* VIn2F4 (I4/mmm, no. 139): PBEsol density of states within about 0.2 eV of the Fermi level 0.614 states/eV per atom, spin polarisation near the Fermi level 57.99 %, elastic constant C11 124.2 GPa, elastic constant C12 19.27 GPa, elastic constant C13 38.90 GPa, elastic constant C33 45.78 GPa
* Ni2AuZn3 (P4/mmm, no. 123): HSE06 density of states within about 0.2 eV of the Fermi level 0.245 states/eV per atom
* ZrNi2Si2 (I4/mmm, no. 139), fixed TaNi2Si2 cell: mBEEF density of states within about 0.2 eV of the Fermi level 0.668 states/eV per atom
* NbO (Pm-3m, no. 221), +0.5% [111] uniaxial strain: OFR2 density of states within about 0.2 eV of the Fermi level 0.361 states/eV per atom, energy relative to the unstrained cell 0.259 meV/atom, uniaxial stress, positive in tension 1.489 GPa
* MgZr (P-3m1): PBEsol density of states within about 0.2 eV of the Fermi level 0.773 states/eV per atom, Drude plasma energy (mean over directions) 3.694 eV, Drude plasma energy (in the basal plane) 3.823 eV, Drude plasma energy (along c) 3.422 eV, resistivity times mean free path, ρλ (mean over directions) 16.92 10⁻¹⁶ Ω m², resistivity times mean free path, ρλ (in the basal plane) 15.22 10⁻¹⁶ Ω m²
* VMn2 (I4/mmm): optB88-vdW density of states within about 0.2 eV of the Fermi level 1.196 states/eV per atom, mean Fermi velocity 3.055 10⁵ m/s
* BaAgGa3 (I4mm), +1.6% biaxial strain in the (001) plane: optB88-vdW density of states within about 0.2 eV of the Fermi level 0.462 states/eV per atom, mean in-plane stress, positive in tension 0.925 GPa
* GaAg3 (Pm-3m, no. 221): PBEsol density of states within about 0.2 eV of the Fermi level 0.309 states/eV per atom
* BaSrPt2Ga2 (P-3m1, no. 164): WC density of states within about 0.2 eV of the Fermi level 0.599 states/eV per atom
* WNi3Ga2 (P4/mmm): HSE06 density of states within about 0.2 eV of the Fermi level 0.430 states/eV per atom, shear modulus (Hill average) 69.34 GPa, Young's modulus (Hill average) 187.0 GPa, elastic constant C11 276.8 GPa, elastic constant C12 163.2 GPa, elastic constant C13 188.1 GPa
* NiCu4Al5 (P4/mmm, no. 123): PBEsol density of states within about 0.2 eV of the Fermi level 0.230 states/eV per atom
* PdSnSe2 (R-3m, no. 166): WC density of states within about 0.2 eV of the Fermi level 0.621 states/eV per atom, mean Fermi velocity 6.640 10⁵ m/s
* AgCuZnPbTe4 (I-4): r2SCAN density of states within about 0.2 eV of the Fermi level 0.289 states/eV per atom
* ErPt5 (P6/mmm, no. 191): HSE06 (remark: doubtful) density of states within about 0.2 eV of the Fermi level 0.525 states/eV per atom
* MgY2N (P63/mmc): LDA density of states within about 0.2 eV of the Fermi level 1.065 states/eV per atom
* CaIn4Bi2 (C2/m, no. 12): N12 density of states within about 0.2 eV of the Fermi level 0.482 states/eV per atom
* PdIn2 (I4/mcm), +1.6% biaxial strain in the (100) plane, other dimensions held: HSE06 (remark: doubtful) density of states within about 0.2 eV of the Fermi level 0.328 states/eV per atom
* Mg2Rh (P-3m1, no. 164): HSE06 density of states within about 0.2 eV of the Fermi level 0.384 states/eV per atom
* YCuP2 (I-4m2, no. 119): LDA density of states within about 0.2 eV of the Fermi level 0.256 states/eV per atom, mean Fermi velocity 4.796 10⁵ m/s
* NbMo (C2/m, no. 12): r2SCAN density of states within about 0.2 eV of the Fermi level 0.632 states/eV per atom, Drude plasma energy (mean over directions) 7.208 eV, resistivity times mean free path, ρλ (mean over directions) 7.414 10⁻¹⁶ Ω m²
* Au3Cu (P63/mmc, no. 194): vdW-DF-cx density of states within about 0.2 eV of the Fermi level 0.308 states/eV per atom
* Ta3Sb2 (R-3m, no. 166), fixed Sc3Sb2 cell: r2SCAN density of states within about 0.2 eV of the Fermi level 0.668 states/eV per atom
* Cu3Au-type Mn3Ge, +2.4% [001] uniaxial strain: PBEsol density of states within about 0.2 eV of the Fermi level 1.115 states/eV per atom, mean Fermi velocity 1.897 10⁵ m/s, spin polarisation near the Fermi level 59.64 %, largest spin moment on one atom 1.716 μB, energy relative to the unstrained cell 1.683 meV/atom, uniaxial stress, positive in tension 2.218 GPa; vs experimental value: unstrained Mn3Ge (Pm-3m): ordered moment 0.87 μB (powder, for Mn, saturation magnetisation per Mn)
* EuZnSi (P63/mmc, no. 194): MS-PBEl density of states within about 0.2 eV of the Fermi level 1.615 states/eV per atom, spin polarisation near the Fermi level 96.94 %, largest spin moment on one atom 6.544 μB
* NiCu3Mg2 (P-3m1, no. 164): rev-vdW-DF2 density of states within about 0.2 eV of the Fermi level 0.526 states/eV per atom
* Zr3N2 (R-3m, no. 166), -2.4% [1-100] uniaxial strain: LDA density of states within about 0.2 eV of the Fermi level 0.484 states/eV per atom
* Sr2IrZnC (P4/mmm, no. 123), fixed Sr2IrAuC cell: r2SCAN density of states within about 0.2 eV of the Fermi level 0.462 states/eV per atom, Drude plasma energy (mean over directions) 4.479 eV, Drude plasma energy (in the basal plane) 3.357 eV, Drude plasma energy (along c) 6.135 eV, resistivity times mean free path, ρλ (mean over directions) 16.13 10⁻¹⁶ Ω m², resistivity times mean free path, ρλ (in the basal plane) 24.55 10⁻¹⁶ Ω m²
* In2P3N5 (I-4m2, no. 119), at p = 2 GPa: SCAN density of states within about 0.2 eV of the Fermi level 0.265 states/eV per atom
* WNi2 (Immm, no. 71), under biaxial strain of +2% in the (001) plane: HSE06 density of states within about 0.2 eV of the Fermi level 0.418 states/eV per atom, mean Fermi velocity 6.124 10⁵ m/s, energy relative to the unstrained cell 15.63 meV/atom, mean in-plane stress, positive in tension 10.20 GPa
* TaMoCo2 (Pmmm, no. 47): LDA density of states within about 0.2 eV of the Fermi level 0.974 states/eV per atom
* CuIr3 (Cmmm, no. 65), -1.2% [100] uniaxial strain: LDA+SOC density of states within about 0.2 eV of the Fermi level 1.362 states/eV per atom, mean Fermi velocity 3.023 10⁵ m/s
* Sn2PtS3Te3 (P3m1, no. 156): optB88-vdW density of states within about 0.2 eV of the Fermi level 0.357 states/eV per atom